1. WFeB (space group Pnma): GGA-PBE mass per unit volume 13.26 g/cm^3, energy relative to competing phases -20 meV/atom, cohesive energy E_c 6.90 eV/atom, N(E_F) 0.65 per eV per atom
2. Li2MnOSe (space group Imma): r²SCAN calculated minimum direct band gap 1.28 eV
3. Li2SrMg(PO4)2 (space group P-3), gap: HSE06, wavelength: 589, thickness: 500: an independent-particle absorption spectrum (r2SCAN, shifted to HSE06's gap) calculated energy of the absorption threshold above the fundamental gap 0.71 eV, n at 589 nm 1.65, optical birefringence at 589 nm 0.000
4. AgCd2InSe4 (space group Pmn21): r2SCAN+rVV10 magnetic moment per atom 0.00 μB per atom
5. RbRhO2 (space group R-3m): GGA-PBE modulus of elasticity in shear 65 GPa, Young's modulus E 163 GPa
6. Ta2Nb3B6 (space group Cmmm): GGA-PBE E_form -0.81 eV/atom
7. LiFeCl4 (space group Pmn21): GGA-PBE E_form -1.18 eV/atom
8. sodium tetraiodoindate (NaInI4) (space group I-4): GGA-PBE mean atomic volume 54.4 Å^3/atom [lab value: NaInI4 (P21/c): volume 42.34 Å³/atom (diffraction)]